How well do first-principles methods describe D03 LaMg3?

### Formation energy
| source | value | notes |
|---|---|---|
| PET-OMAD-S (machine-learned potential) | -0.076 eV/atom | calculated |
| r2SCAN meta-GGA | -0.153 eV/atom | calculated |
| r2SCAN+rVV10 | -0.147 eV/atom | calculated |
| r2SCAN-L | -0.151 eV/atom | calculated |
| vdW-DF-cx | -0.116 eV/atom | calculated |
| PET-OMat-S (machine-learned potential) | -0.125 eV/atom | calculated |
| rSCAN | -0.151 eV/atom | calculated |
| DFT-LDA | -0.157 eV/atom | calculated |
| WC | -0.127 eV/atom | calculated |
| DFT (PBE) | -0.135 eV/atom | calculated |
| optB88-vdW | -0.13 eV/atom | calculated |
| DFT (PBEsol) | -0.129 eV/atom | calculated |
| SCAN | -0.144 eV/atom | calculated |
| PET-MAD-S 1.6 (machine-learned potential) | -0.126 eV/atom | calculated |
| lab | -12.9 kcal/mol, or -0.14 eV/atom | formation enthalpy, 298 K |

### Volume
| source | value | notes |
|---|---|---|
| PET-OMat-S (machine-learned potential) | 26.2 Å³/atom | calculated |
| SevenNet-0 (machine-learned potential) | 26.27 Å³/atom | calculated |
| PBE+D3 | 25.65 Å³/atom | calculated |
| optB88-vdW | 26.06 Å³/atom | calculated |
| DFT (PBE) | 26.43 Å³/atom | calculated |
| r2SCAN meta-GGA | 26.37 Å³/atom | calculated |
| PET-OMAD-S (machine-learned potential) | 26.01 Å³/atom | calculated |
| WC | 25.69 Å³/atom | calculated |
| vdW-DF-cx | 25.95 Å³/atom | calculated |
| DFT (PBEsol) | 25.59 Å³/atom | calculated |
| vdW-DF | 27.08 Å³/atom | calculated |
| MACE-MPA-0 (machine-learned potential) | 25.96 Å³/atom | calculated |
| HSE06 hybrid DFT | 26.27 Å³/atom | calculated |
| DFT-LDA | 24.66 Å³/atom | calculated |
| lab | 26.16 Å³/atom | diffraction |
| lab | 26.29 Å³/atom | diffraction |

### Band gap
| source | value | notes |
|---|---|---|
| rSCAN | 0.00 eV | calculated |
| r2SCAN meta-GGA | 0.00 eV | calculated |
| optB88-vdW | 0.00 eV | calculated |
| DFT (PBEsol) | 0.00 eV | calculated |
| PBEsol+SOC | 0.00 eV | calculated |
| DFT (PBE) | 0.00 eV | calculated |
| HISS | 0.00 eV | calculated |
| vdW-DF-cx | 0.00 eV | calculated |
| WC | 0.00 eV | calculated |
| r2SCAN-L | 0.00 eV | calculated |
| r2SCAN+rVV10 | 0.00 eV | calculated |
| HSE06 hybrid DFT | 0.00 eV | calculated |
| DFT-LDA | 0.00 eV | calculated |
| SCAN | 0.00 eV | calculated |
| lab | 0 eV | a metal, no gap |